Compound & Symmetry & System & Method & Result & observed \\
\hline
NiCu$_{2}$Li & P4/mmm, No. 123 & - & DFT (LDA) & energy of formation -0.02 eV/atom & - \\
open-framework silicon (Si24) & Cmcm, No. 63 & uniaxially strained by -3.6% along [010] & vdW-DF-C09 & computed smallest direct gap 0.385 eV & unstrained Si (Cmcm): smallest direct gap 1.51 eV (single crystal, optical absorption) \\
Nb$_{2}$W$_{2}$C$_{3}$N & Fmm2, No. 42 & - & DFT-r2SCAN & computed band gap 0.00 eV & - \\
NaLiFe4O6 & P-3m1 & - & MACE-MPA-0 (machine-learned potential) & shear modulus (Hill average) 45.49 GPa; Young's modulus (Hill average) 122.2 GPa; elastic constant C11 228.5 GPa; elastic constant C12 117.1 GPa; elastic constant C13 77.29 GPa; elastic constant C33 188.4 GPa & - \\